Simulation summary

Within vdW-DF3-opt2, Pb3SnS4 (Pmn2_1, No. 31) is found to have a theoretical band-gap energy of 0.42 eV.

TiNbCo4 (F-43m, No. 216) was studied in DFT-r2SCAN, where its theoretical band-gap energy equals 0.00 eV.

hcp Ni (P63/mmc) (+2.25% shear strain between [0001] and [1-100]) was studied in rMS-RPBEl, where its theoretical band-gap energy equals 0.00 eV. Experimentally, unstrained Ni (Fm-3m) has a band gap of 0 eV (a metal, no gap).

MnFeZrGe2 (I-4m2) (at 3 GPa) was studied in DFT-r2SCAN, where its theoretical band-gap energy equals 0.00 eV.

Within M06-SX, Mo2O2ICl7 (P1, No. 1) (pressurized to 1 GPa) is found to have a theoretical band-gap energy of 1.46 eV.

Mo7Co6 (R-3m, No. 166) (ε_[1-100] = +4.5%, uniaxial) was studied in MS-PBEl, where its theoretical band-gap energy equals 0.00 eV.

stannite CuMn2InSe4 (ε_[110] = -1%, uniaxial) was studied in r²SCAN+rVV10, where its theoretical band-gap energy equals 1.20 eV.

Within DFT-HSE06, KVN2 (Fd-3m) is found to have a theoretical band-gap energy of 1.30 eV.

Within DFT-HSE06, HfZr3Co4Pd4In4 (P-43m) is found to have a theoretical band-gap energy of 0.00 eV.

Within rVV10, MnFe7 (Fm-3m, No. 225) is found to have a theoretical band-gap energy of 0.00 eV.

Within DFT-PBEsol, TaPt3 (Fm-3m, No. 225) (same cell size and shape as TaCu3) is found to have a theoretical band-gap energy of 0.00 eV.

Within DFT-HSE06, Nb2SSeTe2 (P3m1, No. 156) (under biaxial strain of +1% in the (0001) plane, other dimensions fixed) is found to have a theoretical band-gap energy of 0.00 eV.